With AM05, we obtain for Ca3YPt4 (space group I4/mmm) (+1.5% uniaxial deformation along [001], cell otherwise fixed) a density of electronic states g(E) within roughly 0.2 eV on either side of the Fermi level of 0.312 states/eV per atom.
Calculations on Rb2NaCrI6 (space group P-3m1) with HSE yield a magnetization M of 0.30 μB/atom.
Calculations on ordered Ca2NBr0.5I0.5 (space group R-3m) with r2SCAN+rVV10 yield a V/N of 21.4 Å³ per atom.
With WC, we obtain for ZrRuSi (space group P-62m) (uniaxially strained by +3% along [11-20]) a calculated energy gap of 0.00 eV. As measured, unstrained ZrRuSi (Fe2P type, P-62m) has a band gap of 0 eV (a metal, no gap).
Calculations on Na2GeN2 (space group C2/m) with MGGAC (remark: doubtful) yield a hole effective mass (harmonic mean over directions) of 1.707 m₀.
Calculations on Fe2PtPd4Ni5 (space group Pm) ((001) biaxial strain, ε = +1.5%) with MACE-MPA-0 (machine-learned potential) yield an energy relative to the unstrained structure of 5.327 meV per atom and an average in-plane normal stress (+ tensile, − compressive) of 4.255 GPa.
With GGA-PBEsol, we obtain for CoNi2Pd (space group P4/mmm) a V/N of 11.5 Å³ per atom.
Calculations on CrN (chromium nitride) (space group I4/mmm) with optB86b-vdW yield a V/N of 8.6 Å³ per atom. In the lab, CrN (Fm-3m) shows a volume of 8.92 Å³/atom (diffraction).
Calculations on ordered Ba0.75Ca0.25O (space group Cmmm) with r²SCAN yield a ΔEf of -2.78 eV per atom.
With r2SCAN+rVV10, we obtain for Sc2Pd3Ag (space group P4mm) ((001) biaxial strain, ε = -2%) a density of electronic states g(E) within roughly 0.2 eV on either side of the Fermi level of 0.571 states/eV per atom.
Calculations on AgNiO2 (space group C2/c) with r²SCAN yield a density of electronic states g(E) within roughly 0.2 eV on either side of the Fermi level of 0.192 states/eV per atom, an electron spin polarization in an energy window around EF of 99.77 % and a highest spin moment of any atom of 0.923 Bohr magnetons. When AgNiO2 (2H delafossite, charge-ordered tripled cell, P6322) is measured, the ordered moment is 1.552 μB (for Ni, 4 K, neutron powder diffraction).
With r²SCAN, we obtain for GeNiSi (space group Pnma) a density of electronic states g(E) within roughly 0.4 eV on either side of the Fermi level of 0.298 states/eV per atom.
Calculations on AlB4NP4 (space group R3m) (under 5 GPa pressure) with GFN1-xTB (tight binding) yield a V/N of 12.1 Å³ per atom.
Calculations on IrTe6Br3 (space group R-3c) (uniaxially strained by +1.5% along [0001]) with r2SCAN+rVV10 yield an a of 14.73 angstrom, a c-axis lattice parameter of 9.992 angstrom, a ρ of 6.352 g/cc, a ⟨dNN⟩ of 2.759 angstrom, a minimum distance from Ir to its nearest neighbors of 2.682 angstrom and a maximum first-shell bond length around iridium of 2.682 angstrom. Experiment gives unstrained IrTe6Br3 (R-3c) a = 14.624, c = 9.848 Å (X-ray cell quoted from ICSD 423673).
Calculations on MgTiF6 (magnesium hexafluorotitanate) (space group P-31c) (uniaxially strained by +1.5% along [0001]) with PET-MAD-S 1.6 (machine-learned potential) yield a V/N of 12.2 Å³ per atom.
With MS0, we obtain for Mn2N (space group Pnnm) (+1% biaxial strain in the (001) plane) a magnetization M of 1.61 μB/atom.
With GGA-PBEsol, we obtain for Gd4PdO7 (space group C2/m) a calculated energy gap of 0.37 eV.
Calculations on TiVN2 (space group C2/m) (uniaxially strained by -0.75% along [001]) with LAK yield a density of electronic states g(E) within roughly 0.2 eV on either side of the Fermi level of 0.312 states/eV per atom.
With r²SCAN, we obtain for ordered Cd2Se0.5S0.5Po (space group Aem2) a ΔEf of -0.55 eV per atom.
With DFT-LDA, we obtain for ZrSiC2 (space group P63mc) (remark: doubtful: it includes the strain energy of another functional's geometry) a ΔEf of 0.01 eV per atom.
Calculations on Ca3MgGe4O12 (space group Pm) with B1WC yield a calculated energy gap of 3.94 eV.
Calculations on Mo8Ir (space group I4/mmm) with GGA-PBEsol yield a V/N of 15.3 Å³ per atom.
Calculations on NaLiGeTeO6 (space group R3) with HSE yield a calculated Eg^dir of 5.392 eV and a median photon energy of the optical transitions of 12.18 eV.
Calculations on Ag3AlGa2S6 (space group P31c) (+2.4% uniaxial deformation along [11-20], cell otherwise fixed) with r2SCAN+rVV10 yield a calculated Eg^dir of 1.569 eV.
Calculations on La4Ni8AgPdSb6 (space group I-42m) with SevenNet-0 (machine-learned potential) yield a V/N of 19.8 Å³ per atom.
With GGA-PBEsol, we obtain for ordered PbCdS1.5Se0.5 (space group P4/mmm) a V/N of 23.5 Å³ per atom.
Calculations on CdPb2SnTe3S (space group Pm) with PET-MAD-S 1.6 (machine-learned potential) (remark: without LO-TO splitting) yield a highest Γ-point phonon frequency of 195 cm^-1.
With PET-OMat-S (machine-learned potential), we obtain for In3B2P5 (space group P4/mmm) a ΔEf of 0.52 eV per atom.
With HSE, we obtain for SnO2 (tin dioxide) (space group Fd-3m) a calculated Eg^dir of 3.702 eV. In experiments on SnO2 (rutile, P42/mnm), the band gap is 3.5 eV.
With r2SCAN+SOC, we obtain for MnCu4Hg5 (space group P4/mmm) a magnetization M of 0.41 μB/atom.
With DFT-LDA, we obtain for Rb2TlCl5 (space group I4mm) an effective mass of electrons of 0.44 m₀.
With HSE06+D3(BJ), we obtain for BiSF (space group P63mc) a V/N of 20.7 Å³ per atom.